| Compound | Symmetry | System | Method | Volume [Å³/atom] | measured |
|---|---|---|---|---|---|
| TaWSi2As2 | P4mm | - | r2SCAN meta-GGA | 15.7 | - |
| RbAcTe2 | P63/mmc | - | optB86b-vdW | 42.7 | - |
| BaMgO2 | P4/nmm | - | SevenNet-l3i5 (machine-learned potential) | 15.7 | - |
| RuCu | I4_1/amd | - | PET-OMat-S (machine-learned potential) | 12.9 | - |
| VW | Pm-3m | - | BEEF-vdW | 14.7 | - |
| SrThF6 | R-3 | - | SG4 | 25.1 | - |
| VWAgPt | Pmmm | - | r2SCAN meta-GGA | 15.1 | - |
| LuIn3C6N12 | R3 | - | HSE06 hybrid DFT | 14.5 | - |
| PtSnSeS2 | C2/m | - | rev-vdW-DF2 | 25.0 | - |
| NaLi3Be2S4 | Cm | under an applied pressure of 8 GPa | GGA-PBEsol | 13.5 | - |
| Ge2BiGaTe5 | Cm | - | r2SCAN meta-GGA | 32.9 | - |
| Pt2Mo-type VNi2 | - | (001) plane strained biaxially by -1.6% | PET-OMAD-S (machine-learned potential) | 10.8 | unstrained VNi2 (Immm): volume 11.57 Å³/atom (diffraction) |
| LaCu2B2C | I4/mmm | - | r2SCAN meta-GGA | 12.6 | - |
| LaAuNiZn | R3m | - | TM | 19.7 | - |
| AuAl | P4/nmm | - | SG4 | 16.4 | - |
| Ba2ZnH6 | P-3m1 | - | PET-MAD-S 1.6+D3(BJ) (machine-learned potential) | 13.0 | - |
| RuNiSi2 | P4mm | - | PET-OMat-S (machine-learned potential) | 12.5 | - |
| ScNbMoGa | P4mm | - | optB88-vdW | 17.6 | - |
| HfNbAg | P4/nmm | - | GGA-PBEsol | 18.3 | - |
| hexagonal close-packed Ti | - | - | MEAM (force field) | 17.6 | volume 17.66 Å³/atom (diffraction) |
| Ca6HfSe2S6 | Fm-3m | - | mBEEF | 25.7 | - |
| WPtAg | P4/nmm | (001) plane strained biaxially by -1.2% | TM | 15.6 | - |
| KNa3S2 | P-4m2 | - | GGA-PBEsol | 25.6 | - |
| Ti3Mn3Ir2RhSn3 | Imm2 | - | r2SCAN meta-GGA | 14.8 | - |